Simulation summary

Experimentally, unstrained AlP (F-43m) has a bulk modulus of 95 GPa.
Q: What does GFN1-xTB (tight binding) give for zinc-blende AlP (F-43m) (on the lattice of GaP)?
A: The bulk modulus is 56 GPa.

Q: What does HSE06@PBE give for a 2D slab of Al₂BN₃ (biaxially strained in plane by +2%)?
A: The electron affinity is 1.95 eV.

When WO3 (P21/c) is measured, the volume is 13.22 Å³/atom (diffraction).
Q: What does LDA give for cubic tungstia (remark: doubtful)?
A: The volume is 13.3 Å³ per atom.

Q: What does LDA give for La2GaBO6 (Fm-3m) (remark: doubtful)?
A: The hole mass (harmonic mean over directions) is 0.970 m_e.

Task: estimate the r2SCAN result for HfMoCSi (R3m).
Answer: formation energy -0.42 eV per atom

In the lab, FeSe2 (Pnnm) shows a band gap of 0.9 eV.
Q: What does PBE give for marcasite-type iron diselenide (Pnnm)?
A: The theoretical band gap is 0.37 eV.

Q: What does MACE-MPA-0 (machine-learned potential) give for the Sm-Cu-Sn compound SmCuSn (P6₃mc)?
A: The formation energy is -0.61 eV per atom.

Task: estimate the SevenNet-0 (machine-learned potential) result for ordered Ta₀.₅Nb₀.₅C (Imma).
Answer: shear modulus (Hill average) 133.3 GPa, Young's modulus (Hill average) 349.2 GPa, highest zone-centre vibration of the computed cell 662.2 cm⁻¹, energy relative to the R-3m order -0.270 meV/atom, Poisson's ratio (Hill average) 0.310 and longitudinal speed of sound in a polycrystal 6.660 km/s

Task: estimate the rev-vdW-DF2 result for AgAuB2C2 (P-3m1) (-3% biaxial strain in the (0001) plane, other dimensions held).
Answer: mean distance to the nearest neighbour 1.920 Å, shortest distance from Au to its first shell of neighbours 2.674 Å and longest distance from Au to its first shell of neighbours 2.674 Å

Q: What does LDA give for strontium calcium titanium oxide (Sr₂CaTi₃O₉) (Cmmm)?
A: The density is 4.899 g/cm³, the mean distance to the nearest neighbour is 2.076 Å, the lattice constant a is 5.439 Å, the lattice constant b is 16.30 Å, the lattice constant c is 3.845 Å and the mean distance from the Ti site to its 6 nearest neighbours is 1.922 Å.

Task: estimate the PBE result for Mo6CoIr (Pm-3) (+1.5% biaxial strain in the (111) plane, other dimensions held).
Answer: net magnetic moment 0.26 μB per atom

Task: estimate the PBEsol result for Y8O8STe3 (P4/mmm) (at 2 GPa).
Answer: lattice constant a 3.828 Å, lattice constant c 24.10 Å, density 5.895 g/cm³, mean distance to the nearest neighbour 2.427 Å, shortest distance from S to its first shell of neighbours 3.239 Å and longest distance from S to its first shell of neighbours 3.962 Å

Q: What does GFN1-xTB (tight binding) give for SnSi4C5 (I-4m2) (+3% biaxial strain in the (100) plane, other dimensions held)?
A: The mean electron effective mass is 0.46 electron masses.

Task: estimate the PBEsol result for CsNaF2 (P4/mmm) (remark: without LO-TO splitting).
Answer: highest zone-center phonon frequency 253 cm⁻¹

Q: What does revTPSS give for layered perovskite distrontium titanate (ε = +2% along [100], all other strain components zero)?
A: The theoretical smallest direct gap is 2.246 eV.

Task: estimate the PBEsol result for potassium lanthanum zirconium oxide (KLaZr₂O₆) (P4/mmm).
Answer: volume 13.9 Å³ per atom

Task: estimate the r2SCAN result for ordered Ge₀.₃₁₂₅Si₀.₆₈₇₅ (Pm).
Answer: shortest distance from Ge to its first shell of neighbours 2.375 Å and longest distance from Ge to its first shell of neighbours 2.425 Å

Task: estimate the LDA (VWN) result for the Ca-Ga compound CaGa₄ (I4/mmm) (keeping the NaGa₄ lattice).
Answer: density of states within about 0.2 eV of the Fermi level 0.330 states/eV per atom

Task: estimate the PBE+D3(BJ) result for Zn3S2Se (C222).
Answer: bulk modulus 80 GPa

Q: What does PBEsol give for MnP-type chromium(III) phosphide?
A: The density of states within about 0.2 eV of the Fermi level is 0.819 states/eV per atom.

Task: estimate the PBE result for Al₄GeO₈ (C2/m).
Answer: mean distance from the Al site to its first shell of neighbours 1.877 Å

Q: What does PBE give for YSc3Al2N6 (Cm) (-1.5% uniaxial strain along [001])?
A: The lattice constant a is 13.49 Å, the lattice constant b is 3.231 Å, the lattice constant c is 6.477 Å, the density is 4.382 g/cm³, the mean distance to the nearest neighbour is 2.069 Å and the shortest distance from Sc to its first shell of neighbours is 2.050 Å.

Task: estimate the MACE-MPA-0 (machine-learned potential) result for the Co-Ni-Al compound CoNiAl₂ (P4/mmm) (at 8 GPa) (remark: without LO-TO splitting).
Answer: highest zone-center phonon frequency 408 cm⁻¹

Task: estimate the r2SCAN result for scandium gallium oxide (Sc₃GaO₆) (R3).
Answer: volume 11.2 Å³ per atom

Task: estimate the r²SCAN+D4 result for Ba₄Cu₂O₃Se₃ (Cm).
Answer: mean electron effective mass 0.55 electron masses

Task: estimate the HSE06@PBE result for a 2D slab of zirconium(IV) selenide.
Answer: theoretical smallest direct gap 2.140 eV

Q: What does vdW-DF give for molybdenum tin sulfide (MoSnS₄) (P2/m)?
A: The formation energy is -0.59 eV per atom.

Task: estimate the PBE result for gold lead tin phosphide (Au₄PbSnP₄) (Amm2).
Answer: volume 21.4 Å³ per atom

Q: What does PET-OMAD-S (machine-learned potential) give for hcp yttrium (P6₃/mmc) (remark: without LO-TO splitting)?
A: The highest zone-center phonon frequency is 122 cm⁻¹.

Q: What does PET-OMat-S (machine-learned potential) give for V2FeNiS2 (Pm)?
A: The volume is 12.8 Å³ per atom.

Task: estimate the PBE result for lead(II) zirconate (P4mm).
Answer: theoretical smallest direct gap 2.688 eV

Q: What does LAK give for yttrium nickel carbide (YNiC₂) (Amm2) (biaxially strained by -1% in the (001) plane)?
A: The volume is 12.3 Å³ per atom.